DFT results

In the lab, BN (hexagonal (layered), P63/mmc) shows a smallest direct gap of 6.42 eV (film, 300 K, photocurrent excitation spectroscopy). HSE06@PBE predicts that a (10-10) slab of w-boron nitride (11.0 Å thick film) has a calculated minimum direct energy gap of 6.223 eV.

Measurements on bulk Nb2O5 (orthorhombic, Pbam) find a band gap of 3.5 eV. HSE06@PBE predicts that the (010) surface of Nb2O5 in Pmmn (12.9 Å film) has a calculated minimum direct energy gap of 4.220 eV.

DFT-HSE06 gives a (010) slab of monoclinic Al3 In1 N4 in Cm, No. 8 (6.4 Å thick film) a calculated minimum direct energy gap of 2.905 eV.

HSE06@PBE gives a (11-20) slab of hexagonal calcium hydride chloride in P63/mmc, No. 194 (3.8 Å thick film) a calculated minimum direct energy gap of 4.612 eV.

DFT (LDA) predicts that half-Heusler TiPtGe has a calculated minimum direct energy gap of 1.811 eV.

As measured, GaTe (P63/mmc) has a smallest direct gap of 1.45 eV (film, optical transmission). PBEsol+D3 gives a free-standing 2D crystal of epsilon-gallium telluride (layer count 2) a calculated minimum direct energy gap of 1.238 eV.

rSCAN predicts that a film with its surfaces parallel to the (110) planes of aluminum arsenide (roughly 12 Å in thickness, outermost As sites occupied by P) has a calculated minimum direct energy gap of 1.911 eV.

DFT-PBEsol predicts that the (110) surface of zinc-blende SiGe in F-43m (5.9 Å film, hydrogen-capped) has a calculated minimum direct energy gap of 1.438 eV.

r2SCAN+rVV10 predicts that a free-standing 2D crystal of monoclinic Pt2 S3 Se5 Sn2 in Pm, No. 6 (1 ML) has a calculated minimum direct energy gap of 1.743 eV.

DFT (LDA) predicts that 1T-hafnium disulfide has a calculated minimum direct energy gap of 1.620 eV.

DFT-PBE predicts that trigonal Mo1 S1 Se1 in P-3m1, No. 164 has a calculated minimum direct energy gap of 0.935 eV.

DFT-PBE predicts that a (11-20) slab of rhombohedral Al1 As1 Ga1 N1 in R3m, No. 160 (7.1 Å thick film) has a calculated minimum direct energy gap of 0.783 eV.

PBE+D3(BJ) gives a sheet of Bi5SbSeTe8 in Cm (2 layers) a calculated minimum direct energy gap of 0.471 eV.

Experiment gives bulk ZrTiO4 (alloy, Pbcn) a band gap of 3.65 eV (diffuse reflectance at room temperature). r2SCAN+D3(BJ) gives a (100) slab of orthorhombic zirconium titanate in Pmma, No. 51 (9.7 Å thick film) a calculated minimum direct energy gap of 3.103 eV.

Measurements on bulk MgSiO3 (enstatite, Pbca) find a band gap of 8.8 eV (300 K, normal-incidence specular reflectance). TPSS gives a (0001) slab of ilmenite-type magnesium metasilicate (18.3 Å thick film) a calculated minimum direct energy gap of 4.445 eV.

Experiment gives Mg1 O3 Zn2 (alloy, P63mc) a band gap of 3.99 eV (film, optical transmission). DFT-HSE06 predicts that a (010) slab of orthorhombic Mg1 O3 Zn2 in Imm2, No. 44 (19.6 Å thick film) has a calculated minimum direct energy gap of 3.152 eV.

Experiment gives bulk MgTe (β, wurtzite, P63mc) a band gap of 3.49 eV (direct). DFT-r2SCAN predicts that a (10-10) slab of wurtzite magnesium telluride (4.0 Å thick film) has a calculated minimum direct energy gap of 3.433 eV.

When bulk CdSnAs2 (I-42d) is measured, the band gap is 0.26 eV. HSE06+D3(BJ) predicts that a (110) slab of chalcopyrite cadmium tin arsenide in I-42d, No. 122 (4.3 Å thick film) has a calculated minimum direct energy gap of 1.772 eV.

DFT-r2SCAN gives the (100) surface of Ga4AlPAs4 in Imm2 (6.0 Å film) a calculated minimum direct energy gap of 0.841 eV.

DFT (LDA) predicts that a (0001) slab of rhombohedral In1 O3 Sc1 in R-3, No. 148 (4.8 Å thick film) has a calculated minimum direct energy gap of 2.112 eV.

When bulk CsCl (CsCl type, Pm-3m) is measured, the band gap is 8.3 eV (mostly low-temperature values). HSE06@PBE gives a (110) slab of α-cesium chloride in Pm-3m, No. 221 (11.5 Å thick film) a calculated minimum direct energy gap of 5.649 eV.

WC gives a (0001) slab of phenacite-type germanium nitride (4.6 Å thick film) a calculated minimum direct energy gap of 0.469 eV.

DFT-HSE06 gives a (11-20) slab of rhombohedral Ge1 S1 Sn1 Te1 in R3m, No. 160 (4.2 Å thick film) a calculated minimum direct energy gap of 1.841 eV.

As measured, bulk AlSb (F-43m) has a smallest direct gap of 2.3 eV (300 K). HSE06@PBE gives a (110) slab of cubic aluminum antimonide in F-43m, No. 216 (17.6 Å thick film) a calculated minimum direct energy gap of 1.868 eV.

HSE06@PBE gives a (100) slab of tetragonal H1 La1 S1 in P4/nmm, No. 129 (8.1 Å thick film) a calculated minimum direct energy gap of 2.245 eV.

In the lab, Ga0.5In0.5P (alloy, F-43m) shows a band gap of 1.98 eV. HSEsol predicts that orthorhombic Ga1 In1 P2 in Pmn21, No. 31 has a calculated minimum direct energy gap of 1.695 eV.

In the lab, Al1 Ga1 O3 (alloy, R-3c) shows a band gap of 6.45 eV (film, XPS energy-loss onset). HSE06@PBE predicts that rhombohedral Al1 Ga1 O3 in R3c, No. 161 has a calculated minimum direct energy gap of 5.821 eV.

Experimentally, bulk CdS (P63mc) has a band gap of 2.42 eV (bulk). DFT-PBE gives a (11-20) slab of greenockite (cadmium sulfide) (4.2 Å thick film) a calculated minimum direct energy gap of 2.325 eV.

HSE06@PBE gives a free-standing 2D crystal of orthorhombic I2 La1 O2 Y1 in Imma, No. 74 (1 ML) a calculated minimum direct energy gap of 4.982 eV.

When bulk LiI (rock salt, Fm-3m) is measured, the band gap is 6.1 eV (mostly low-temperature values). HSE06@PBE predicts that a (110) slab of NaCl-type lithium iodide (8.5 Å thick film) has a calculated minimum direct energy gap of 4.671 eV.

DFT (LDA) gives a (101) slab of tetragonal bismuth oxyselenide in I4/mmm, No. 139 (11.1 Å thick film) a calculated minimum direct energy gap of 1.325 eV.

DFT-PBE gives the (11-20) surface of Pb4S2SeTe in R3m (6.6 Å film) a calculated minimum direct energy gap of 0.849 eV.